HfNbN2 in P3m1; DFT (PBE); density of states N(E) averaged over approximately EF ± 0.4 eV: 0.360 states/eV per atom
PdTeS in Pca2_1, no. 29; DFT (PBEsol); E_f: -0.28 eV/atom
cubic SnBaO3 in Pm-3m, no. 221, neutral Sn-site vacancy, 40 atoms/cell; SCAN (remark: doubtful: the moment doesn't fit the electron count, so bands are partly filled on this k-mesh); theoretical largest gap near EF: 2.123 eV; theoretical gap between the highest occupied and lowest unoccupied levels: 0.000 eV [experimental value: undoped SnBaO3 (perovskite, Pm-3m): band gap = 3.1 eV]
NiSi in Pmmn, no. 59, substitutional Zn impurity at the Ni site, 1/16 substitution; DFT (PBE); density of states N(E) averaged over approximately EF ± 0.4 eV: 0.330 states/eV per atom
CaNi2As2 in I4/mmm; DFT-LDA; average volume per atom: 15.5 Å^3/atom
Hg3Cd3S5Se in P3m1, no. 156, substitutional Al impurity at the Hg site (site 2 of 3), 1/9 substitution; DFT (PBEsol); cell length a: 4.177 Å; c-axis lattice parameter: 20.29 Å; ⟨d⟩ from the doped site to its 4 NNs: 2.303 Å; change in average atomic volume: -0.781 %
ZrHf2Se3Te3, 2D form; DFT (PBEsol); cell length a: 3.759 Å; b lattice parameter: 19.84 Å; height difference Δz between the highest and lowest atoms: 3.675 Å
ordered NbAs0.75P0.25 in C2, no. 5; SevenNet-l3i5 (machine-learned potential); Hill-averaged shear modulus GH: 80.14 GPa; aggregate Young's modulus Y (VRH): 208.9 GPa; largest normal-mode wavenumber at the simulation cell's Brillouin-zone center: 335.6 cm-1; mixing energy relative to NbP and NbAs in the I41md structure: -4.065 meV/atom
ordered AlTe0.5Se0.5, substitutional Hg impurity at the Al site (next to 1 Al and 3 Te) in a sheet, 1/18 substitution; DFT (PBE); energy of substitution: 1.02 eV
Ta2O5 in Cmmm, (010) surface, 13.0 Å film; PBE0@PBE; theoretical Eg (direct): 4.505 eV [experimental value: bulk Ta2O5 (Amm2): band gap = 4.0 eV (powder, diffuse reflectance)]
CoNiSi4 in P4/mmm, Mn substituting for Ni, 1 in 4; MACE-MPA-0 (machine-learned potential); energy of substitution: 0.57 eV
Ge7Si5 in P3m1, no. 156, substitutional In impurity at the Si site (site 1 of 5), 1/15 substitution; DFT (r2SCAN); cell length a: 3.965 Å; c-axis lattice parameter: 19.33 Å; ⟨d⟩ from the doped site to its 4 NNs: 2.552 Å; change in average atomic volume: 1.670 %
LiH(1 1 0) surface in Fm-3m, no. 225, film thickness 5.7 Å; hybrid DFT (HSE06); valence band maximum below the vacuum level: 5.16 eV
LiAg2Ga in Fm-3m; DFT (PBE); density of states N(E) averaged over approximately EF ± 0.2 eV: 0.280 states/eV per atom; avg. Fermi velocity vF: 11.84 10⁵ m/s
wurtzite SiC(10-10) surface, 8.0-Å-thick slab passivated with hydrogen; PBE+D3; EA: 2.03 eV
NiO2, sheet, under -1.5% of biaxial strain in its plane; PBEsol+U; EA: 6.94 eV